compound  symmetry  system  method  remark  result  experiment
Zn2SiS4  I-42m  -  DFT-r2SCAN  -  density 3.29 g cm⁻³; energy relative to the most stable decomposition products 5 meV atom⁻¹; atomisation energy per atom 3.66 eV/atom  -
Ba12PtAu6  R-3  -  r2SCAN+rVV10  -  total magnetic moment per atom 0.00 μB/atom  -
Li2MgSiO4  Pc  (010) face, atoms: as cut, against: water  r2SCAN+rVV10  -  ionisation potential from a semi-local functional 5.55 eV; CBM depth below vacuum (semi-local functional) -0.24 eV  -
TcAl  Cmmm  treated as non-magnetic  DFT-r2SCAN  -  density 7.32 g cm⁻³; atomisation energy per atom 5.26 eV/atom; D(E_F) 0.83 per eV per atom  -
Zr2PtAl3  P63/mmc  -  DFT-r2SCAN  -  elastic shear modulus 93 GPa; E-modulus 229 GPa  -
LiCoSn4  I4/mcm  -  DFT-PBEsol  -  density 7.62 g cm⁻³; energy relative to the most stable decomposition products -4 meV atom⁻¹; D(E_F) 0.32 per eV per atom  -
V2FeB2  P4/mbm  -  DFT-r2SCAN  -  total magnetic moment per atom 0.00 μB/atom  -
FeRh2Cd  P4/mmm  -  DFT-r2SCAN  -  maximum atomic magnetic moment μ_max 3.42 μ_B; magnetization 0.91 T; magnitude of the spin polarization at the Fermi level 26 %; energy gain of the FM state over the most stable alternative spin configuration 85 meV per magnetic atom  -
W2Ir3B5  Imm2  -  DFT-r2SCAN  -  elastic shear modulus 197 GPa; E-modulus 492 GPa  -
Fe2P-type Pd2Si  -  -  DFT-r2SCAN  -  density 9.44 g cm⁻³; energy relative to the most stable decomposition products -102 meV atom⁻¹; atomisation energy per atom 4.97 eV/atom; D(E_F) 0.19 per eV per atom  density 9.589 g/cm³ (Fe2P type, X-ray density)
AgTe2  Pa-3  V_Ag^{0} defect, at the Ag-rich extreme  r2SCAN+rVV10  -  E_f 0.85 eV  -
periclase (MgO)  -  gap: G0W0, wavelength: 589, thickness: 500  G0W0@r2SCAN  -  calculated G₀W₀ quasiparticle gap to which the spectrum is aligned 8.14 eV  band gap 7.8 eV
Ba3Ag11  Immm  -  r2SCAN-L  -  volume 25.0 Å3/atom  -
Cu2SiS3  Cmc21  (310) face  DFT-r2SCAN  -  surface energy per unit area 0.40 J/m²  -
LaGd15Cu16O48  R32  -  DFT-HSE06  the magnetic order is undecided  maximum atomic magnetic moment μ_max 6.87 μ_B; magnetization 0.09 T  -
RbBa23Sr8O32  P4/mmm  -  DFT-r2SCAN  -  elastic shear modulus 35 GPa; E-modulus 92 GPa  -